According to r2SCAN, tetragonal tungsten disilicide (remark: doubtful: it includes the strain energy of another functional's geometry) has an enthalpy of formation of -0.30 eV/atom. In the lab, it shows a formation enthalpy of -92.885 kJ/mol. At the PBE level, Al7P3Sb2As2 (space group P1) shows an enthalpy of formation of -0.43 eV/atom. At the PBE level, ordered Sc0.5Ga0.5N (space group Fd-3m) (remark: doubtful: it includes the strain energy of another functional's geometry) shows an enthalpy of formation of -0.96 eV/atom. According to PBE, the Ti2HfCN2(110) surface (space group I4/mmm) (slab thickness = 4.4 Å) has a mean density of states in a window of roughly ±0.2 eV centred on E_F of 0.488 states/eV per atom. At the AM05 level, Ge-site Ga (6-fold site) in ordered Ge1.5Si1.5N4 (space group Imm2) (1-in-6 replacement) shows a calculated maximum gap around the Fermi energy of 1.923 eV and a calculated HOMO-LUMO energy gap ΔE_HL of 0.000 eV. At the r2SCAN level, CdMg3Se2Te2 (space group Cmm2) shows an electron effective mass of 0.19 m0. At the PBE level, the ordered Hf0.5Zr0.5N(001) surface (space group Pmmn) (slab thickness = 11.0 Å) shows a surface energy of 2.00 J/m^2. At the r2SCAN level, Hf-site Zr in L12 HfRh3 (1-in-8 replacement) shows a mean density of states in a window of roughly ±0.4 eV centred on E_F of 0.796 states/eV per atom. According to r2SCAN+D3(BJ), HfGeZrTiO8 (space group P2) has an enthalpy of formation of -3.11 eV/atom. According to PBE, a neutral Ge antisite on the C site in Si2CGe (space group P3m1) (36-atom host supercell, chemical potentials taken from the elemental phases) has a defect formation enthalpy ΔH_f of -0.67 eV. At the LAK level, stishovite (silicon dioxide) shows a calculated maximum gap around the Fermi energy of 6.600 eV and a calculated HOMO-LUMO energy gap ΔE_HL of 6.600 eV. When it is measured, the optical gap is 8.75 eV (single crystal, 290 K, optical absorption threshold). At the PBE level, a neutral vacant O site (next to 6 Zn) in ordered Mg0.25Zn0.75O (space group Pm-3m) (32-atom host supercell, chemical potentials taken from the elemental phases) shows a defect formation enthalpy ΔH_f of 3.85 eV. At the PBEsol level, CuAl2O4 (copper aluminate) (space group Fd-3m) shows a largest atomic spin magnetic moment of 0.636 Bohr magnetons. At the PBEsol level, the (010) surface of Pd2SiGe (space group Pmc21) (12.3 Å film) shows a mean density of states in a window of roughly ±0.2 eV centred on E_F of 0.418 states/eV per atom. At the revPBE level, the NaLiAsPN4(100) surface (space group I-4) (slab thickness = 7.4 Å) shows an electron work function of 5.59 eV. At the PBE+D3(BJ) level, a sheet of ZrTiAs2Br2 (space group P2/m) (1-layer slab) shows a cleavage energy E_cl of 0.46 J/m^2. According to PBE, the BeGeAs2(11-20) surface (space group P3m1) (slab thickness = 7.6 Å) has a VBM depth below vacuum of 5.20 eV. According to PBEsol, a (001) film of ordered Hf0.5Zr0.5O2 (~7 Å thick ({100} of the parent tetragonal lattice)) has an a-axis lattice constant of 3.570 angstrom, a lattice parameter b of 5.153 angstrom, an average nearest-neighbor distance ⟨d_NN⟩ of 2.008 angstrom and a geometric thickness (center to center of the outermost atoms) of 5.677 angstrom. At the LDA level, the CoNi2Si6(100) surface (space group Immm) (slab thickness = 3.8 Å) shows an electron work function of 4.73 eV. According to PBE+D3(BJ), a neutral Se-on-W antisite (site 1 of 4) in W4S3Se5 (space group P3m1) (36-atom cell, from the pure elements) has a defect formation enthalpy ΔH_f of 4.97 eV. According to PW91, the Ni3Sn4(001) surface (space group C2/m) (slab thickness = 5.1 Å) (remark: doubtful: it includes the strain energy of another functional's geometry) has a surface energy of 0.78 J/m^2. According to SevenNet-l3i5 (machine-learned potential), S-site P in β-sodium disulfide (doped at 1 in 16, biaxially strained by +1% in the (0001) plane) has a ΔE_sub of 1.18 eV. According to MACE-MPA-0 (machine-learned potential), a neutral Al antisite on the As site (site 6 of 6) in In2Ga3AlAs6 (space group P1) (24-atom host supercell, chemical potentials taken from the elemental phases) has a defect formation enthalpy ΔH_f of 1.99 eV. According to LDA, the SrCdF4(11-20) surface (space group R-3m) (slab thickness = 5.9 Å) has a calculated minimum direct energy gap of 4.015 eV. At the PW91 level, the Pb2CdS2Se(10-10) surface (space group P-3m1) (slab thickness = 7.1 Å) shows an electron affinity (EA) of 3.95 eV. According to r2SCAN, ordered Zr0.5Ti0.5Si (space group Pmn2_1) has an average volume per atom of 16.2 Å³ per atom. According to r2SCAN+rVV10, the NbPS(001) surface (space group Immm) (slab thickness = 17.9 Å) has an electron work function of 5.20 eV. According to PBE+D4, roquesite (copper indium sulfide) (remark: doubtful: it includes the strain energy of another functional's geometry) has an enthalpy of formation of -0.61 eV/atom. In experiments on it, the formation enthalpy is -222 kJ/mol (give or take 0.034, from 902 to 1,110 K, by Knudsen-cell mass spectrometry). At the PBEsol level, a neutral H interstitial in CuAlTe2 (space group R-3m) (28-atom cell) shows a maximum atomic displacement in the host lattice of 0.399 angstrom. According to PBE, the dhcp aluminum(0001) surface (slab thickness = 4.6 Å) (remark: doubtful: it includes the strain energy of another functional's geometry) has a surface energy of 0.77 J/m^2. In the lab, Al (Fm-3m) shows a mean surface energy of 1.14 J/m² (in ultra high vacuum or helium). According to LDA, Ga5Al3N3SbAs4 (space group P3m1) has a calculated band gap of 0.00 eV. At the PBE level, MoNiSi (space group F-43m) shows a mean density of states in a window of roughly ±0.4 eV centred on E_F of 1.000 states/eV per atom, a spin polarization ratio near the Fermi energy of 18.76 % and a largest atomic spin magnetic moment of 1.095 Bohr magnetons.